| Formula | Space group | Case | Functional | Remark | Result | experiment |
|---|---|---|---|---|---|---|
| BaCuZn2 | #160 | - | GGA-PBEsol | - | heat of formation -0.1 eV per atom | - |
| Fe2GaAl | #139 | - | GGA-PBEsol | - | near-Fermi-level density of states (DOS, window half-width ≈ 0.4 eV) 1.119 states/eV per atom; near-EF spin polarization -57.65 %; largest single-site spin moment (m_max) 0.705 μB | - |
| MgPtCuSn | #216 | - | GGA-PBEsol | without LO-TO splitting | ω_max(Γ) 253 cm-1 | - |
| Rh2Ni3 | #139 | - | PBEsol+SOC | - | calculated bandgap energy 0.0 eV | - |
| La2Rh3Ni | #166 | - | HISS+SOC | - | calculated bandgap energy 0.0 eV | - |
| Hf2V3Co | #166 | +2% strain along the [11-20] axis, no transverse cell relaxation | GGA-PBEsol | - | lowest optical-branch frequency at the BZ center (negative for an imaginary mode) 102.9 cm-1 | - |
| TiCo2ZnGe2 | #164 | - | r²SCAN | - | atomic volume 13 Å3/atom | - |
| BaSrScNbO6 | #8 | - | r2SCAN+D3(BJ)-ATM | - | ⟨ε∞⟩ 4.635; n∞ (orientational average) 2.153 | - |
| KCuO | #63 | - | HSE | - | calculated bandgap energy 2.6 eV | - |
| CdSn3O4 | Amm2 | -1% biaxial strain in the (001) plane | r2SCAN+D3(BJ) | - | a-axis length 3.829 Å; b-axis length 7.395 Å; unit-cell edge length c 9.354 Å; mass per unit volume 6.676 g/cm3; mean NN distance 2.154 Å; shortest Cd–neighbor distance in the first coordination shell 2.251 Å | - |
| BaSr2Sb2 | #164 | - | LDA+SOC | doubtful: it includes the strain energy of another functional's geometry | heat of formation -1.1 eV per atom | - |
| Rb2LiIrO6 | #225 | - | SevenNet-0 (machine-learned potential) | - | heat of formation -1.0 eV per atom | - |
| tilasite (CaMgAsO4F) | - | pressure: 12 GPa | r²SCAN | - | a-axis length 6.458 Å; b-axis length 8.750 Å; unit-cell edge length c 6.744 Å; mass per unit volume 4.215 g/cm3; mean NN distance 1.783 Å; shortest Ca–neighbor distance in the first coordination shell 2.199 Å | CaMgAsO4F (tilasite, C2/c) at ambient pressure: density 3.77 g/cm³ (measured specific gravity); CaMgAsO4F (C2/c): a = 6.683, b = 8.95 Å (X-ray diffraction, on the paper's own axes) |
| RbK3N4F2 | #8 | pressure: 5 GPa | PET-MAD-S 1.6 (machine-learned potential) | - | atomic volume 17 Å3/atom | - |
| La2Se3 | #11 | - | GGA-PBEsol | - | lowest optical-branch frequency at the BZ center (negative for an imaginary mode) 55.70 cm-1; direction-averaged lattice contribution to the thermal conductivity at 300 K 2.424 W/mK; mean phonon thermal conductivity κph at 300 K, excluding phonon-isotope scattering 2.443 W/mK | - |
| Mn2CoGa | #99 | - | mTASK | - | magnetic moment per atom 2.3 μB/atom | Mn2CoGa (F-43m): net moment 0.512 μB/atom (at 2 K, by magnetometry, on a single crystal) |
| Cd2SnPbPSb3 | P1 | - | r²SCAN | - | atomic volume 33 Å3/atom | - |
| Lu6NbO12 | R-3 | - | r²SCAN | - | near-Fermi-level density of states (DOS, window half-width ≈ 0.4 eV) 0.487 states/eV per atom | - |
| Ba2Cd2O2SeTe | #156 | - | SevenNet-0 (machine-learned potential) | - | lowest optical-branch frequency at the BZ center (negative for an imaginary mode) 33.59 cm-1 | - |
| MnPd2Cu | #225 | - | HSE | - | heat of formation -0.5 eV per atom | - |
| PdCu2Sn4 | R-3m | - | HSE | without LO-TO splitting | ω_max(Γ) 193 cm-1 | - |
| Co2ZrGe2 | #139 | under biaxial strain of -0.8% in the (110) plane | GGA-PBEsol | without LO-TO splitting | ω_max(Γ) 345 cm-1 | - |
| SrGeF6 | #225 | - | GGA-PBEsol | - | G_Hill 20.10 GPa; E_Hill 53.73 GPa; C11 143.4 GPa; C12 10.30 GPa; C44 6.27 GPa; Poisson's ratio (Hill) 0.336 | - |
| MnAuNi | I4mm | - | HSE | not the ground state; without LO-TO splitting | ω_max(Γ) 216 cm-1 | - |
| Cs2Sn2O3 | #166 | - | GAM | - | atomic volume 29 Å3/atom | Cs2Sn2O3 (Pnma): volume 26.63 Å³/atom (diffraction) |
| tetragonal perovskite KNbO3 | - | - | PET-OMat-S (machine-learned potential) | - | atomic volume 14 Å3/atom | volume 12.98 Å³/atom (diffraction) |
| Nb3C2 | #127 | at the lattice parameters of Nb3B2 | HSE | without LO-TO splitting | ω_max(Γ) 529 cm-1 | - |
| SrSnSb2O8 | #12 | - | GGA-PBEsol | - | bulk modulus K 40 GPa | - |
| Sn3Se4 | #55 | - | HISS | doubtful: it relaxed to a cell whose proportions differ from the given one's by over 8% | calculated min. direct gap 0.587 eV; G_Hill 14.57 GPa; E_Hill 35.83 GPa; Poisson's ratio (Hill) 0.230; longitudinal wave velocity of the polycrystalline aggregate 2.785 km s⁻¹; speed of sound (shear waves, polycrystal) 1.649 km s⁻¹ | - |
| Ba4Zn5Bi | C2/m | - | HSE | - | heat of formation -0.3 eV per atom | - |
| MgCuTeF | #129 | - | LDA | - | calculated min. direct gap 0.285 eV | - |
| Ag3Zn | #139 | - | r2SCAN+SOC | - | near-Fermi-level density of states (DOS, window half-width ≈ 0.2 eV) 0.262 states/eV per atom; Fermi-surface average of vF 13.90 10⁵ m/s | - |